Calculated properties

Zn2Mn3O8 (C2/m, no. 12) by r²SCAN+U => average volume per atom 10 A^3/atom
CaYRh2Zn (Imm2, no. 44) by r2SCAN => average volume per atom 20 A^3/atom
YScO3 (R-3) by r2SCAN => average volume per atom 13 A^3/atom
ordered Cs2K0.5Li0.5GaF6 (R-3m, no. 166) by r2SCAN => average volume per atom 18 A^3/atom
CaCu3Fe2Sb2O12 (Pn-3) by r²SCAN+U => average volume per atom 11 A^3/atom
AgMo(SO4)2 (C2/m) by r²SCAN+U => average volume per atom 13 A^3/atom
In2S5 (Cc, no. 9) by r²SCAN+rVV10 => average volume per atom 24 A^3/atom
ErCu3Fe4O12 (Im-3) by r²SCAN+U => average volume per atom 10 A^3/atom [experiment: volume 9.77 Å³/atom (300 K, diffraction)]
Rh2(SO4)3 (R-3, no. 148) by r2SCAN => average volume per atom 12 A^3/atom
Ni2Co3O8 (P-1, no. 2) by r²SCAN+U => average volume per atom 9 A^3/atom
FeIr3 (Pm-3m, no. 221) by r2SCAN => average volume per atom 14 A^3/atom
Pb2(HF2)(PF6)F2 (P-1) by r²SCAN+rVV10 => average volume per atom 13 A^3/atom
EuB4O7 (Pmn21, no. 31) by r2SCAN => average volume per atom 8 A^3/atom [experiment: volume 8.41 Å³/atom (diffraction)]
TiCoAs (Pnma) by r2SCAN => average volume per atom 13 A^3/atom
La2Al4O9 (Pbam, no. 55) by r2SCAN => average volume per atom 12 A^3/atom
Gd3Y5O12 (P1, no. 1) by r2SCAN => average volume per atom 15 A^3/atom
ordered Hg0.25Zn0.75S (Pmn21, no. 31) by r2SCAN => average volume per atom 21 A^3/atom
GeSbTe3 (P21/m) by r²SCAN+rVV10 => average volume per atom 30 A^3/atom
TiSnO4 (Cm, no. 8) by r2SCAN => average volume per atom 11 A^3/atom
CeSc3(BO3)4 (R32) by r²SCAN+U => average volume per atom 11 A^3/atom [experiment: volume 11.03 Å³/atom (diffraction)]
SrLa2PtO5 (P4/mbm, no. 127) by r2SCAN => average volume per atom 15 A^3/atom
Cu3NbTe2Se2 (Cmm2) by r²SCAN+rVV10 => average volume per atom 24 A^3/atom
NdCuSe2 (P21/c, no. 14) by r2SCAN => average volume per atom 22 A^3/atom [experiment: volume 22.06 Å³/atom (diffraction)]
KLiMnO2 (C2/m) by r²SCAN+U => average volume per atom 13 A^3/atom